Computed values

Q: What does r2SCAN, of the electrons alone, at long wavelengths give for Sc4TiO8 in Amm2?
A: The birefringence is 0.010 and the refractive index is 2.046.

Task: estimate the r²SCAN result for Cs2In2As3 in C2/m.
Answer: net moment 0.0 μB/atom

Task: estimate the r2SCAN+rVV10 result for NaAlSi5 in Cmc21.
Answer: energy of formation 0.0 eV/atom

Q: What does r²SCAN give for a Bi4GeO7Te(310) slab in Pmc2_1?
A: The surface energy is 0.6 J/m2.

Q: What does HSE06 with spin-orbit coupling where it matters, over all directions give for ZnGa4P4S in R3m?
A: The mean electron mass is 0.39 m_e.

Task: estimate the r²SCAN result for SiB4P3 in P-43m.
Answer: volume 12 Å³/atom

Task: estimate the r²SCAN result for a Mn3FeGe2(010) slab in Ibam.
Answer: surface energy 1.0 J/m2

Q: What does r²SCAN give for CsCdSbTe3 in Cmcm?
A: The theoretical band gap is 0.5 eV.

Task: estimate the optB86b-vdW result for CsNa7Br2 in P4/mmm.
Answer: density 2.17 g/cm³, energy above competing phases 66 meV/atom and states at Fermi level 0.33 per eV per atom

Task: estimate the r2SCAN+rVV10 result for TaAs2 in C2/m.
Answer: transmittance of daylight through a film 10 nm thick 22 %, plasmonic quality −ε1/ε2 at 633 nm 0.00, reflectance at 633 nm 46 % and contrast of the reflectance between polarisations at 633 nm 5 points

Task: estimate the r²SCAN result for NbNF2 in Pmc21.
Answer: volume 16 Å³/atom

Q: What does r2SCAN+U+rVV10 give for VF4 in Pmna?
A: The volume is 12 Å³/atom.
Measurements on VF4 (P21/c) find a volume of 12.83 Å³/atom (diffraction).

Q: What does Boltzmann equation in PET-MAD, on a structure that the potential relaxed and DFT didn't give for MgV2O6 (magnesium metavanadate) in C2/m (temperature: 300)?
A: The share of the lattice thermal conductivity that is tunnelling between modes at 300 K by the Boltzmann equation in a learned potential is 12.33 %, the share of the heat-carrying phonons' scattering that is by four-phonon collisions at 300 K by the Boltzmann equation in a learned potential is 9.8 %, the free path beyond which half of the heat is carried at 300 K by the Boltzmann equation in a learned potential is 5.1 nm, the lattice thermal conductivity along a at 300 K by the Boltzmann equation in a learned potential is 4.05 W/(m K), the lattice thermal conductivity along b at 300 K by the Boltzmann equation in a learned potential is 6.21 W/(m K) and the lattice thermal conductivity along c at 300 K by the Boltzmann equation in a learned potential is 3.98 W/(m K).

Task: estimate the r²SCAN result for TiBeSi in Imma.
Answer: density 3.92 g/cm³, energy above competing phases 69 meV/atom, cohesive energy 4.90 eV/atom and states at Fermi level 0.25 per eV per atom

Q: What does the Bethe-Salpeter equation for an X-ray absorption spectrum (on r2SCAN's bands) give for MoNOF7 in Cm?
A: The cross-section at the first peak of the N K edge by the Bethe-Salpeter equation is 8.16 Mb.

Task: estimate the r²SCAN result for BeP2 (beryllium diphosphide) in C2/c.
Answer: shear modulus 78 GPa and Young's modulus 183 GPa

Q: What does r²SCAN give for In5B6Se6 in P-1?
A: The energy of formation is -0.4 eV/atom.

Q: What does r²SCAN give for Sr3Nb4O8Te in P2_1/m (temperature: 300)?
A: The mean lattice thermal conductivity with one isotope of each element at 300 K by the Boltzmann equation in r2SCAN is 8.33 W/(m K), the share of the heat-carrying phonons' scattering that is by four-phonon collisions at 300 K by the Boltzmann equation in r2SCAN is 5.0 % and the free path beyond which half of the heat is carried at 300 K by the Boltzmann equation in r2SCAN is 19.2 nm.

Q: What does r²SCAN give for YZr2N3 in P4/nmm?
A: The density is 6.76 g/cm³, the energy above competing phases is 46 meV/atom, the cohesive energy is 6.90 eV/atom and the states at Fermi level is 0.28 per eV per atom.

Task: estimate the r²SCAN result for a Cu2Mg2Hg3CdGa2Te10(150) slab in C2.
Answer: surface energy 0.3 J/m2

Task: estimate the r²SCAN result for Ag2CdSiTe4 in Pmn2_1.
Answer: shear modulus 15 GPa and Young's modulus 39 GPa

Q: What does r²SCAN give for SrSi2 (strontium disilicide) in P6_3/mmc (spin-orbit: if heavy)?
A: The logarithmic mean energy of the phonons that couple in r2SCAN, with any correction for spin-orbit coupling is 19.8 meV, the London penetration depth without defects in r2SCAN, with any correction for spin-orbit coupling is 54 nm, the coherence length without defects in r2SCAN, with any correction for spin-orbit coupling is 1601 nm and the product of λ and the phonons' mean square energy in r2SCAN, with any correction for spin-orbit coupling is 353 meV².

Q: What does a learned potential, on a structure that the potential relaxed and DFT didn't give for LiRuAlSi in F-43m?
A: The volume by a learned potential, on a structure that it relaxed and DFT didn't is 12.66 Å³ per atom, the formation energy by a learned potential, on a structure that it relaxed and DFT didn't is -0.409 eV per atom and the energy above rivals by a learned potential, on a structure that it relaxed and DFT didn't is 148 meV per atom.

Q: What does r²SCAN give for the (110) surface of YW4C4 in I4/m?
A: The work function is 2.5 eV.